First-principles data

Task: estimate the DFT (PBEsol) result for PbSn in #166 (atoms initially in the CuPt-type arrangement).
Answer: mean atomic volume 28 Å3/atom

Task: estimate the DFT-LDA result for NbSnS4 in #187.
Answer: mean atomic volume 19 Å3/atom

Task: estimate the PET-MAD-S 1.6 (machine-learned potential) result for InAlAsP in #25 (-2% equibiaxial strain in (001)).
Answer: mean atomic volume 24 Å3/atom

Q: What does PBE+D3(BJ) give for BiSb3Te6 in Cm (-2% biaxial strain in the (001) plane)?
A: The mean atomic volume is 31 Å3/atom.

Q: What does DFT-LDA give for beta-FeB in #62 (magnetic moments reversed on every other (010) plane)?
A: The mean atomic volume is 8 Å3/atom.
Experiment gives FeB (Pnma) a volume of 8.23 Å³/atom (300 K, diffraction).

Q: What does DFT (PBEsol) give for Sr2ScTaO6 in #123?
A: The mean atomic volume is 13 Å3/atom.

Q: What does DFT-LDA give for B1 HfN?
A: The mean atomic volume is 11 Å3/atom.
Experimentally, it has a volume of 11.53 Å³/atom (diffraction).

Task: estimate the MACE-MPA-0 (machine-learned potential) result for SnWO5 in #26 (+1.6% equibiaxial strain in (100)) (remark: doubtful: it relaxed to a cell whose proportions differ from the given one's by over 8%).
Answer: mean atomic volume 20 Å3/atom

Task: estimate the DFT (PBEsol) result for PdCl2 in #58.
Answer: mean atomic volume 25 Å3/atom
In the lab, it shows a volume of 23.33 Å³/atom (diffraction).

Task: estimate the PBE+D3(BJ) result for ScB7N8 in #44.
Answer: mean atomic volume 10 Å3/atom

Q: What does DFT (PBE) give for NiCuSbAs in #156?
A: The mean atomic volume is 18 Å3/atom.

Task: estimate the DFT (PBEsol) result for PtZnSeTe in P4/mmm.
Answer: mean atomic volume 20 Å3/atom

Task: estimate the DFT (PBEsol) result for BVSi2 in R3m (at 4 GPa).
Answer: mean atomic volume 12 Å3/atom

Q: What does PET-MAD-S 1.6 (machine-learned potential) give for GeSi3O8 in #12 (+3% equibiaxial strain in (100))?
A: The mean atomic volume is 8 Å3/atom.

Q: What does DFT-LDA give for Ga2Al2AsSb3 in R3m (-0.75% uniaxial strain along [0001])?
A: The mean atomic volume is 26 Å3/atom.

Task: estimate the DFT (PBE) result for CdHgTe2 in #160 ([0001] axis strained uniaxially by +4.5%).
Answer: mean atomic volume 38 Å3/atom